Fr2TlSb (Fm-3m) by r²SCAN → calculated least direct gap 0.79 eV
CuFeRh2O5 (P-6m2) by r2SCAN+U+rVV10 → calculated least direct gap 0.78 eV
CuZnP (F-43m), nonmagnetic calculation by r2SCAN+rVV10 → calculated least direct gap 0.65 eV
Be4NiO5 (Pmn21) by r2SCAN+U → calculated least direct gap 3.10 eV
Fe4GeO8 (P-6m2) by r2SCAN+U → calculated least direct gap 2.51 eV
BiNbO4 (C2221) by r²SCAN → calculated least direct gap 4.12 eV; vs observed: BiNbO4 (P-1): optical gap 3.36 eV (at an unstated temperature, by diffuse reflectance, on a polycrystal)
Mg3SbP (P4/nmm) by r2SCAN+rVV10 → calculated least direct gap 0.82 eV
K2MgGeTe4 (I-42m) by HSE → calculated least direct gap 1.50 eV
NiP2Se7 (P-1) by r2SCAN+rVV10 → calculated least direct gap 0.25 eV
Ca2CuSn2As (R3m) by r²SCAN → calculated least direct gap 0.42 eV, calculated band gap with spin-orbit coupling 0.00 eV
Ba2Fe3O7 (R3m) by HSE → calculated least direct gap 4.21 eV, density 4.08 g/cm³, energy above competing phases 12 meV/atom
MgV4O5 (I4/m) by r2SCAN+U → calculated least direct gap 2.34 eV